According to evGW0@PBEsol, CsTe (space group Pbam, orthorhombic) has a calculated band gap E$_g$ of 2.43 eV.

At the r²SCAN+D3(BJ) level, PbTe$_2$Zn (space group R3m, rhombohedral) shows a reciprocal of the direction-averaged inverse hole effective mass of 0.410 m0.

At the DFT (PBEsol) level, layered perovskite Nb$_2$O$_7$Sr$_2$ (space group Cmc2$_1$, orthorhombic) shows a reciprocal of the direction-averaged inverse hole effective mass of 1.851 m0.

According to HSE06 hybrid DFT, Re$_{Ru}$ in H$_6$Na$_4$Ru (space group R$\bar{3}$c, rhombohedral) (substituted fraction x = 1/4) (remark: doubtful: it includes the strain energy of another functional's geometry) has an energy of substitution of 2.34 eV.

At the PBEsol+DMFT level, Ta substituting for V in V2PdAuS4 (space group P-3m1) (1 in 8) shows a maximum long-time d-shell magnetic moment in the paramagnetic phase of 0.212 μ_B and an instantaneous d-shell moment (maximum over sites) of 1.799 μ_B.

According to HSE06 hybrid DFT, CoLaN$_3$ (100) (space group P$\bar{1}$, triclinic) (t$_{film}$ = 8.1 Å) has a calculated direct band gap of 1.740 eV.

According to r2SCAN meta-GGA, Fe3Pt2Ni (space group P4/mmm) has an a-axis length of 2.685 angstrom, a unit cell dimension c of 10.87 angstrom, a calculated density of 13.06 g/cc, an avg. NN distance r$_{NN}$ of 2.597 angstrom and a closest atom–atom distance of 2.517 angstrom.

According to evGW0@PBEsol, a neutral Te-on-Hg antisite (site 2 of 2) in MgHg3Te4 (space group Pmn21) (32-atom cell) has a calculated largest energy gap near the Fermi level of 0.644 eV and a calculated gap between the highest occupied and lowest unoccupied levels of 0.644 eV.

According to HISS, BiCuO$_3$ (100) (space group Pnma, orthorhombic) (t$_{film}$ = 6.6 Å) (remark: doubtful) has a calculated direct band gap of 0.620 eV.

At the BEEF-vdW level, Hf10MoWCu4 (space group Cmmm) (remark: doubtful: it includes the strain energy of another functional's geometry) shows a formation energy from the elements of 0.02 eV atom⁻¹.

According to DFT (PBEsol), Br$_3$CdIn (001) (space group Pnma, orthorhombic) (t$_{film}$ = 15.1 Å) has an E$_{vac}$ − E$_{CBM}$ of 3.68 eV.

At the DFT (PBEsol) level, Ca$_6$Mg$_2$Sr (space group P4/mmm, tetragonal) shows a density of electronic states g(E) within roughly 0.4 eV on either side of the Fermi level of 1.122 states/eV per atom.

At the DSH level, a neutral O vacancy (next to 3 Lu and 1 Ti) in Lu2TiO5 (space group P21/m) (32-atom cell) shows a calculated largest energy gap near the Fermi level of 3.792 eV and a calculated gap between the highest occupied and lowest unoccupied levels of 2.653 eV.

At the HSE06 hybrid DFT level, H$_{i}^{0}$ in AgSn$_5$Sr$_2$ (space group I4mm, tetragonal) (32-atom simulation cell) shows a density of electronic states g(E) within roughly 0.4 eV on either side of the Fermi level of 0.335 states/eV per atom.

According to vdW-DF, Cu2CdHfS4 (space group Fmm2) has a m$_e$* of 0.67 m0.

At the DFT (PBEsol) level, Co$_{Ni}^{0}$ (10-fold site) in Co$_4$Ni$_8$Y (space group C2/m, monoclinic) (26-atom cell, chemical potentials of the pure elements) shows a defect formation enthalpy ΔH$_f$ of 0.09 eV.

At the MACE-MPA-0 (machine-learned potential) level, Co$_4$FeNi$_2$ (space group R3m, rhombohedral) shows a V/N of 11.1 Å³/atom.

At the optB88-vdW level, Zn$_{Si}$ in PtSi$_3$Y$_2$ (space group P6/mmm, hexagonal) (substituted fraction x = 1/12) (remark: doubtful: it includes the strain energy of another functional's geometry) shows an energy of substitution of 0.61 eV.

According to revTPSS, CoMn (space group Pm$\bar{3}$m, cubic) has a net magnetization of 2.03 μB per atom.

According to LDA (VWN), a free-standing 2D crystal of MoS$_2$Se$_2$W (space group C2/m, monoclinic) (N = 3 layers) has a calculated band gap E$_g$ of 0.99 eV. In experiments on MoS2Se2W (alloy, P63/mmc), the optical gap is 1.74 eV (nanostructure, UV-Vis absorbance).

At the HSE06 hybrid DFT level, a neutral N vacancy (site 1 of 4) in Sc2InN3 (space group Pmmm) (24-atom cell) shows a calculated largest energy gap near the Fermi level of 1.001 eV and a calculated gap between the highest occupied and lowest unoccupied levels of 0.000 eV.

At the optB86b-vdW level, HfSe$_3$Te$_3$Zr$_2$ (space group Cm, monoclinic) shows a density of electronic states g(E) within roughly 0.2 eV on either side of the Fermi level of 0.202 states/eV per atom.

According to HSE06 hybrid DFT, a film, in (110) orientation, of BaPdS$_2$ (approx. thickness 11 Å, Sr instead of the outermost Ba) has an ionization potential of 4.61 eV.

According to r²SCAN+rVV10, Zn$_{Au}$ in Au$_3$Cu (space group Pm$\bar{3}$m, cubic) (substituted fraction x = 1/24) has a density of electronic states g(E) within roughly 0.4 eV on either side of the Fermi level of 0.289 states/eV per atom.